DFT results

When BiIn4As2Sb [C2] is calculated with DFT (r2SCAN), the computed band gap is 0.00 eV.

When C20H16Br2 [P-1] (at a pressure of 1.5 GPa) is calculated with HSE06+D3, the computed band gap is 4.07 eV.

When Cr2YSi2 [I4/mmm] (+2% isotropic strain within the (001) plane) is calculated with TM, the computed band gap is 0.00 eV.

Experiment gives unstrained Sb2Te3 (tetradymite, R-3m) a band gap of 0.3 eV (298 K). We ran r²SCAN+D4 on Sb2Te3 [R-3m] (+1.5% isotropic strain within the (10-10) plane) and found that its computed band gap is 0.00 eV.

We ran hybrid DFT (HSE06) on FeSrBaSbO6 [F-43m] and found that its computed band gap is 2.88 eV.

As measured, ScAgO2 (R-3m) has an optical gap of 3.8 eV (powder, diffuse reflectance). We ran hybrid DFT (HSE06) on delafossite ScAgO2 and found that its computed band gap is 3.54 eV.

We ran DFT (r2SCAN) on Sn2CuNi8Co [P3m1] and found that its computed band gap is 0.00 eV.

When ZnHg4Te5 [R-3m] is calculated with DFT (r2SCAN), the computed band gap is 0.00 eV.

We ran DFT (r2SCAN) on YbNi2As2 [I4/mmm] (+1% biaxial strain in the (100) plane) and found that its computed band gap is 0.00 eV.

When AlIrZrSr [F-43m] is calculated with HSEsol, the computed band gap is 1.12 eV.

When VNb3O10 [P1] (-1.6% isotropic strain within the (001) plane) is calculated with DFT (r2SCAN), the computed band gap is 2.33 eV.

We ran DFT (PBEsol) on MoIr2Co [Ama2] (+3% uniaxial strain along [100], other dimensions held) and found that its computed band gap is 0.00 eV.

We ran GW (G0W0 from PBEsol) on SbGa3Se4Te2 [Cm] (+1.6% uniaxial strain parallel to [100]) and found that its computed band gap is 1.34 eV.

When Nb3Si5C6Ge2 [P3m1] is calculated with hybrid DFT (HSE06), the computed band gap is 0.00 eV.

We ran GW (G0W0 from PBE) on K2NaNF6 [Fm-3m] and found that its computed band gap is 5.75 eV.

When Pt4NbS6Se4 [P3m1] is calculated with rev-vdW-DF2, the computed band gap is 0.00 eV.

As measured, PtTe2 (layered 1T, P-3m1) has a band gap of 0.5 eV (monolayer, scanning tunneling spectroscopy). We ran SCAN on PtTe2 [Pnma] and found that its computed band gap is 0.00 eV.

When Cu3Pd5 [P4/mmm] (+1.5% shear, axes [100] and [001]) is calculated with rVV10, the computed band gap is 0.00 eV.

We ran mBEEF on Ag3AuSb4Te4 [P-1] (P-1 order with 50% unlike pairs) and found that its computed band gap is 0.00 eV.

In experiments on unstrained Co2Ge (hexagonal, P63/mmc), the band gap is 0 eV (metallic, no gap). When Co2Ge [Pnma] (-0.8% uniaxial strain parallel to [010]) is calculated with DFT (PBEsol), the computed band gap is 0.00 eV.

When Mo8W2Nb [C2/m] (-2.4% isotropic strain within the (010) plane) is calculated with r²SCAN+SOC, the computed band gap is 0.00 eV.

When Al4B3Sb7 [Imm2] is calculated with PBE0-1/3, the computed band gap is 1.97 eV.

When MoV2Ti [Fm-3m] is calculated with HISS, the computed band gap is 0.00 eV.

When Mg2SnHgSe4 [C2/m] is calculated with DFT (r2SCAN), the computed band gap is 0.00 eV.

When AmO2 [I41/amd] is calculated with SCAN+rVV10 (remark: doubtful), the computed band gap is 0.00 eV.

When Ni3Co [I4/mmm] (lattice parameters set to PtNi3 values) is calculated with DFT (PBEsol), the computed band gap is 0.00 eV.

We ran rSCAN on alpha-Bi2SeO5 [Aem2] (+1.8% shear, axes [001] and [100]) and found that its computed band gap is 3.36 eV.

We ran DFT (r2SCAN) on HfSi5N8 [I-4] (+3% isotropic strain within the (001) plane) and found that its computed band gap is 3.69 eV.

We ran PBEsol+SOC on Al6Ga2Fe [P-62m] (parallel spins) and found that its computed band gap is 0.00 eV.

We ran DFT-LDA on TaMo2TiSi4 [Pmm2] and found that its computed band gap is 0.00 eV.

We ran DFT-LDA on Ni4Rh [I4/mmm] and found that its computed band gap is 0.00 eV.

We ran hybrid DFT (HSE06) on Hg3CdS4 [P-43m] (lattice parameters set to MgHg3S4 values) and found that its computed band gap is 0.84 eV.